DFT results

[LDA] monoclinic Ag₅Sn (C2), -3% biaxial strain in the (100) plane: atomic volume = 16.6 A^3/atom
[GGA-PBEsol] trigonal Ta₃ZrW₂C₃ (P3m1): atomic volume = 13.6 A^3/atom
[MACE-MPA-0 (machine-learned potential)] tetragonal In₂PSb (I-42d): atomic volume = 30.7 A^3/atom
[BEEF-vdW] Hg2Zn3Se4Te (R3m), at 6 GPa: atomic volume = 25.4 A^3/atom
[optB88-vdW] cubic ZrMoCo₄ (F-43m): atomic volume = 12.7 A^3/atom
[HSE06] Ag2Al (Cmcm): atomic volume = 16.7 A^3/atom
[r²SCAN] paramontroseite vanadium(IV) oxide (Pnma), +2% biaxial strain in the (001) plane: atomic volume = 10.8 A^3/atom; vs observed: unstrained VO2 (Pnma): volume = 11.21 Å³/atom (diffraction)
[r²SCAN] rhombohedral RbTlBa₂Br₆ (R3): atomic volume = 44.1 A^3/atom
[HISS] monoclinic CdHg₃SSe₃ (Pm): atomic volume = 27.8 A^3/atom
[GGA-PBEsol] monoclinic CaCdZnTe₂Se (C2): atomic volume = 32.2 A^3/atom
[GAM] Ni₃In₂Se₂ shandite: atomic volume = 18.1 A^3/atom
[optB88-vdW] tetragonal Nb₇Au (P4/mmm), at 4 GPa: atomic volume = 17.8 A^3/atom
[MS-PBEl] CaPd3Au2 (Cmmm): atomic volume = 18.8 A^3/atom
[SCAN+rVV10] Rb2PdS2 (Immm): atomic volume = 25.8 A^3/atom
[AM05] tetragonal Mg₂ScPd₃ (P4/mmm), -1.5% uniaxial strain along [110]: atomic volume = 16.2 A^3/atom
[PET-OMAD-S (machine-learned potential)] tetragonal Al₅As₂Sb₃ (I-4m2): atomic volume = 26.5 A^3/atom